Calculated properties

Within DFT-r2SCAN, Hf3Zr3PtSb2 [#189] (-1% biaxial strain parallel to (11-20)) is found to have an a of 7.744 Å, a unit-cell edge length c of 3.656 Å, a D_calc of 10.81 g cm⁻³, a nearest-neighbor distance averaged over all atoms of 2.836 Å, a minimum distance from Hf to its nearest neighbors of 2.663 Å and a maximum first-shell bond length around hafnium of 2.671 Å.
Ba2PtCuSb2 [P-6m2] (+3% biaxial strain in the (0001) plane) was studied in DFT-r2SCAN, where its a equals 4.707 Å, its unit-cell edge length c equals 9.636 Å, its D_calc equals 6.978 g cm⁻³, its nearest-neighbor distance averaged over all atoms equals 3.014 Å, its minimum distance from Cu to its nearest neighbors equals 2.717 Å and its maximum first-shell bond length around copper equals 2.717 Å.
anticotunnite Li2O (pressurized to 4 GPa) was studied in DFT-HSE06, where its a equals 4.983 Å, its lattice parameter b equals 3.036 Å, its unit-cell edge length c equals 5.721 Å, its D_calc equals 2.293 g cm⁻³, its nearest-neighbor distance averaged over all atoms equals 1.915 Å and its minimum distance from O to its nearest neighbors equals 1.907 Å. In experiments on Li2O (CaF2 type, Fm-3m) at ambient pressure, the density is 2.013 g/cm³.
Within DFT-PBEsol, VFe8 [I4/mmm] (-0.75% biaxial strain in the (001) plane) (remark: doubtful) is found to have an a of 8.299 Å, a unit-cell edge length c of 2.864 Å, a D_calc of 8.379 g cm⁻³, a nearest-neighbor distance averaged over all atoms of 2.419 Å, a minimum distance from V to its nearest neighbors of 2.426 Å and a maximum first-shell bond length around vanadium of 2.426 Å.
Sr2UNiO6 [#225] was studied in DFT-PBEsol, where its a equals 8.106 Å, its D_calc equals 7.082 g cm⁻³ and its nearest-neighbor distance averaged over all atoms equals 2.173 Å.
SrIr2In9 [P6/mmm] (+1.2% biaxial strain in the (11-20) plane) was studied in DFT-r2SCAN, where its a equals 8.994 Å, its unit-cell edge length c equals 4.306 Å, its D_calc equals 8.380 g cm⁻³, its nearest-neighbor distance averaged over all atoms equals 2.854 Å, its minimum distance from Sr to its nearest neighbors equals 3.825 Å and its maximum first-shell bond length around strontium equals 4.497 Å.
C2H2N4O12 [#14] (-2.4% biaxial strain parallel to (010)) was studied in r2SCAN+D3(BJ), where its a equals 7.425 Å, its lattice parameter b equals 7.396 Å, its unit-cell edge length c equals 7.991 Å, its D_calc equals 2.094 g cm⁻³, its nearest-neighbor distance averaged over all atoms equals 1.214 Å and its minimum distance from O to its nearest neighbors equals 1.189 Å. When C2H2N4O12 (P21/c) is measured, a = 7.549, b = 7.3, c = 8.376 Å (single crystal, 173 K, single-crystal X-ray diffraction, on the paper's own axes).
C10H24N2O4 [C2/m] was studied in rVV10, where its a equals 11.21 Å, its lattice parameter b equals 7.689 Å, its unit-cell edge length c equals 8.619 Å, its D_calc equals 1.157 g cm⁻³, its nearest-neighbor distance averaged over all atoms equals 1.135 Å and its β angle of the conventional unit cell equals 114.1 °.
Within DFT-r2SCAN, NiCo2CuAl4 [#166] is found to have an a of 4.048 Å, a unit-cell edge length c of 19.89 Å, a D_calc of 6.141 g cm⁻³ and a nearest-neighbor distance averaged over all atoms of 2.456 Å.
Pd3Cu2In2 [#166] (+0.5% biaxial strain parallel to (0001)) was studied in DFT-r2SCAN, where its a equals 4.496 Å, its unit-cell edge length c equals 19.09 Å, its D_calc equals 10.08 g cm⁻³, its nearest-neighbor distance averaged over all atoms equals 2.598 Å, its minimum distance from In to its nearest neighbors equals 2.636 Å and its maximum first-shell bond length around indium equals 3.347 Å.
Within DFT-r2SCAN, TiW2 [#194] is found to have an a of 5.298 Å, a unit-cell edge length c of 8.479 Å, a D_calc of 13.39 g cm⁻³ and a nearest-neighbor distance averaged over all atoms of 2.743 Å.
Within DFT-r2SCAN, KNaZnCdBiSb [#156] is found to have an a of 4.729 Å, a unit-cell edge length c of 9.290 Å, a D_calc of 5.266 g cm⁻³ and a nearest-neighbor distance averaged over all atoms of 2.978 Å.
Within DFT-r2SCAN, Y4CNS2 [#10] (+1.6% biaxial strain parallel to (001)) is found to have an a of 6.455 Å, a lattice parameter b of 3.731 Å, a unit-cell edge length c of 6.582 Å, a D_calc of 4.941 g cm⁻³, a nearest-neighbor distance averaged over all atoms of 2.588 Å and a minimum distance from N to its nearest neighbors of 2.525 Å.
Within DFT-r2SCAN, CoNi3GeSi3 [#146] (-1.5% biaxial strain parallel to (0001)) is found to have an a of 6.243 Å, a unit-cell edge length c of 7.899 Å, a D_calc of 7.322 g cm⁻³, a nearest-neighbor distance averaged over all atoms of 2.334 Å, a minimum distance from Ni to its nearest neighbors of 2.321 Å and a maximum first-shell bond length around nickel of 2.810 Å.
Sr2Au6Sn [#225] was studied in DFT-r2SCAN, where its a equals 9.512 Å, its D_calc equals 11.39 g cm⁻³ and its nearest-neighbor distance averaged over all atoms equals 2.866 Å.
Within DFT-PBEsol, Ta8NiC4S8 [#166] is found to have an a of 6.524 Å, a unit-cell edge length c of 25.09 Å, a D_calc of 9.754 g cm⁻³, a nearest-neighbor distance averaged over all atoms of 2.282 Å, a minimum distance from S to its nearest neighbors of 2.349 Å and a maximum first-shell bond length around sulfur of 2.516 Å.
Within DFT-PBEsol, Ga3Te4 [C2/m] is found to have an a of 13.48 Å, a lattice parameter b of 4.226 Å, a unit-cell edge length c of 7.055 Å, a D_calc of 6.195 g cm⁻³, a nearest-neighbor distance averaged over all atoms of 2.687 Å and a β angle of the conventional unit cell of 106.3 °.
CoAuAgSn2 [#156] (FM) was studied in DFT-PBEsol, where its a equals 4.353 Å, its unit-cell edge length c equals 5.664 Å, its D_calc equals 10.74 g cm⁻³ and its nearest-neighbor distance averaged over all atoms equals 2.667 Å.
Within DFT-r2SCAN, SnGe11Si2 [#160] (pressurized to 6 GPa) is found to have an a of 3.936 Å, a unit-cell edge length c of 67.63 Å, a D_calc of 5.347 g cm⁻³, a nearest-neighbor distance averaged over all atoms of 2.393 Å, a minimum distance from Ge to its nearest neighbors of 2.349 Å and a maximum first-shell bond length around germanium of 2.572 Å.
Sr3PbCu2O6 [#1] (atomic ordering with C2 symmetry) was studied in DFT-PBEsol, where its a equals 5.253 Å, its lattice parameter b equals 5.254 Å, its unit-cell edge length c equals 6.798 Å, its D_calc equals 6.695 g cm⁻³ and its nearest-neighbor distance averaged over all atoms equals 2.119 Å.
Sc6CoNi [#47] was studied in DFT-PBEsol, where its a equals 3.148 Å, its lattice parameter b equals 6.318 Å, its unit-cell edge length c equals 7.823 Å, its D_calc equals 4.134 g cm⁻³, its nearest-neighbor distance averaged over all atoms equals 2.790 Å and its minimum distance from Sc to its nearest neighbors equals 2.667 Å.
Within DFT-PBEsol, Na2FeGeS4 [C2] (spins parallel) is found to have an a of 8.933 Å, a lattice parameter b of 8.958 Å, a unit-cell edge length c of 6.316 Å, a D_calc of 2.813 g cm⁻³ and a nearest-neighbor distance averaged over all atoms of 2.384 Å.
ZrTaSn2Se8 [#10] was studied in r2SCAN+D3(BJ), where its a equals 9.093 Å, its lattice parameter b equals 3.721 Å, its unit-cell edge length c equals 9.143 Å, its D_calc equals 6.149 g cm⁻³, its nearest-neighbor distance averaged over all atoms equals 2.646 Å and its β angle of the conventional unit cell equals 94.91 °.
TaW4Cr4 [#139] (pressurized to 9 GPa) was studied in DFT-r2SCAN, where its a equals 9.059 Å, its unit-cell edge length c equals 3.024 Å, its D_calc equals 15.04 g cm⁻³, its nearest-neighbor distance averaged over all atoms equals 2.573 Å, its minimum distance from Cr to its nearest neighbors equals 2.542 Å and its maximum first-shell bond length around chromium equals 3.084 Å.
Within DFT-PBEsol, Pd4Co5 [I4/mmm] (spins ferromagnetic) is found to have an a of 7.759 Å, a unit-cell edge length c of 3.734 Å, a D_calc of 10.64 g cm⁻³ and a nearest-neighbor distance averaged over all atoms of 2.466 Å.
NaCaYF6 [P3] was studied in DFT-HSE06, where its a equals 5.993 Å, its unit-cell edge length c equals 3.561 Å, its D_calc equals 3.988 g cm⁻³ and its nearest-neighbor distance averaged over all atoms equals 2.303 Å.
Si3Ta2C2N3 [#160] (pressurized to 16 GPa) was studied in DFT-PBEsol, where its a equals 2.784 Å, its unit-cell edge length c equals 38.50 Å, its D_calc equals 9.872 g cm⁻³, its nearest-neighbor distance averaged over all atoms equals 1.974 Å and its average Ta-site bond length (6 nearest neighbors) equals 2.264 Å.
Within DFT-r2SCAN, SrCu2O3 [#65] (uniaxial strain ε = +3% along [001]) is found to have an a of 3.927 Å, a lattice parameter b of 11.46 Å, a unit-cell edge length c of 3.621 Å, a D_calc of 5.353 g cm⁻³, a nearest-neighbor distance averaged over all atoms of 2.022 Å and a minimum distance from Cu to its nearest neighbors of 1.894 Å. Experimentally, SrCu2O3 (Cmmm) has a = 3.93 Å (290 K, powder X-ray diffraction, on the paper's own axes).
Within DFT-HSE06, Cd2Mg6S5Te3 [#156] (-1% biaxial strain parallel to (0001)) is found to have an a of 4.195 Å, a unit-cell edge length c of 28.04 Å, a D_calc of 3.550 g cm⁻³, a nearest-neighbor distance averaged over all atoms of 2.542 Å, a minimum distance from Mg to its nearest neighbors of 2.437 Å and a maximum first-shell bond length around magnesium of 2.792 Å.
Within r2SCAN+D3(BJ), Pb4H6Cl10Si4 [P-1] is found to have an a of 6.801 Å, a lattice parameter b of 9.556 Å, a unit-cell edge length c of 9.792 Å, a D_calc of 3.511 g cm⁻³, a nearest-neighbor distance averaged over all atoms of 1.935 Å and a minimum distance from Cl to its nearest neighbors of 2.043 Å.
CoRu2Sb [Fm-3m] (+3% biaxial strain in the (111) plane) was studied in DFT-PBEsol, where its a equals 6.180 Å, its D_calc equals 10.79 g cm⁻³, its nearest-neighbor distance averaged over all atoms equals 2.575 Å, its minimum distance from Ru to its nearest neighbors equals 2.566 Å, its maximum first-shell bond length around ruthenium equals 2.712 Å and its strain component in the direction normal to (111) equals -2.175 %.
Within DFT-PBEsol, CrVZrN3 [P3m1] is found to have an a of 3.039 Å, a unit-cell edge length c of 7.165 Å, a D_calc of 6.845 g cm⁻³, a nearest-neighbor distance averaged over all atoms of 2.087 Å, a minimum distance from V to its nearest neighbors of 2.060 Å and a maximum first-shell bond length around vanadium of 2.113 Å.